Simulation summary

| Compound | Symmetry | System | lab value | Functional | Remark | Result |
|---|---|---|---|---|---|---|
| TiTaCo₃Ir | R3m, no. 160 | - | - | DFT (LDA) | doubtful: it includes the strain energy of another functional's geometry | formation energy -0.39 eV/atom |
| WCo₄Rh₄ | Cm, no. 8 | - | - | SevenNet-0 (machine-learned potential) | - | volume 12.8 Å³/atom |
| Ni₃Ag₂In | C2, no. 5 | pressure: 20 GPa | - | DFT-HSE06 | - | density of states within about 0.2 eV of the Fermi level 0.351 states/eV per atom |
| SnHgSe2 | P4/mmm | - | - | PET-OMAD-S (machine-learned potential) | - | shear modulus (Hill average) 20.03 GPa; Young's modulus (Hill average) 54.38 GPa; elastic constant C11 87.78 GPa; elastic constant C12 59.47 GPa; elastic constant C13 42.41 GPa; elastic constant C33 107.3 GPa |
| CoPdNiSi6 | P3m1 | - | - | MACE-MPA-0 (machine-learned potential) | - | bulk modulus 168 GPa |
| BaYSe₂F | P4/mmm, no. 123 | - | - | DFT-r2SCAN | - | bulk modulus 60 GPa |
| Cu4SiGeTe6 | Cm | -1.6% biaxial strain in the (100) plane | - | DFT-r2SCAN | - | volume 25.9 Å³/atom |
| C₂HgN₂ | I4̄2d, no. 122 | shear strain of +1.5% between the [110] and [001] directions | - | EV93 | - | calculated smallest direct gap 5.221 eV |
| Pt3O8 | R-3 | - | - | MACE-MPA-0 (machine-learned potential) | without LO-TO splitting | highest zone-center phonon frequency 598 cm-1 |
| chalcopyrite CuBSe₂ | I4̄2d, no. 122 | -4.5% equibiaxial strain in (001) | - | DFT-PBEsol | - | volume 15.9 Å³/atom |
| Nb₃Co₄Ge₄ | Immm, no. 71 | - | - | DFT-PBEsol | - | density of states within about 0.4 eV of the Fermi level 0.696 states/eV per atom |
| CaPb₂Hf₃O₉ | Cmmm, no. 65 | pressure: 1.5 GPa | - | vdW-DF-cx | doubtful | hole mass (harmonic mean over directions) 1.652 m_e |
| HfNi₄Au | F4̄3m, no. 216 | - | - | SevenNet-l3i5 (machine-learned potential) | without LO-TO splitting | highest zone-center phonon frequency 337 cm-1 |
| GeH₄ | C2/c, no. 15 | pressure: 2 GPa | - | DFT (LDA) | - | volume 9.3 Å³/atom |
| Ga3Al2N4P | R3m | +2.4% uniaxial strain along [0001] | - | DFT-r2SCAN | - | density of states within about 0.2 eV of the Fermi level 0.062 states/eV per atom; energy relative to the unstrained cell 7.021 meV/atom; uniaxial stress, positive in tension 7.758 GPa |
| KScBi2O6 | R3 | R3 order with 38% unlike pairs | - | DFT-HSE06 | - | volume 14.6 Å³/atom |
| C₂N₂S | Pbca, no. 61 | +1% equibiaxial strain in (100) | - | HSE06+D3(BJ) | - | calculated smallest direct gap 4.975 eV |
| ordered Mg₀.₆Zn₀.₃Hg₀.₁S₀.₂Te₀.₈ | Cm, no. 8 | -1% equibiaxial strain in (100) | - | DFT-HSE06 | - | longest distance from Mg to its first shell of neighbours 2.786 Å; strain normal to the (100) plane 0.701 % |
| C₂H₆Se₆ | P2₁/c, no. 14 | - | - | rVV10 | - | volume 18.4 Å³/atom |
| Mo₄Cu₃ | Fmmm, no. 69 | +3.6% strain applied along the [001] axis | - | PET-OMAD-S (machine-learned potential) | - | energy relative to the unstrained cell 10.04 meV/atom; uniaxial stress, positive in tension 6.573 GPa |
| YbMn2Pb2 | I4/mmm | - | - | MACE-MPA-0 (machine-learned potential) | not the ground state; without LO-TO splitting | highest zone-center phonon frequency 178 cm-1 |
| C₁₆H₈F₂N₂Se₂ | P2₁/c, no. 14 | - | - | optB88-vdW | - | density of states within about 0.4 eV of the Fermi level 0.089 states/eV per atom |
| BiInS3 | Cmc21 | - | BiInS3 (Pnma): band gap 1.3 eV (film, 500 nm, optical absorption) | N12-SX | - | calculated band gap 2.43 eV |
| AgBC₄N₄ | P4̄3m, no. 215 | +0.8% strain applied along the [001] axis | - | DFT-PBEsol | - | mean electron effective mass 2.78 m_e |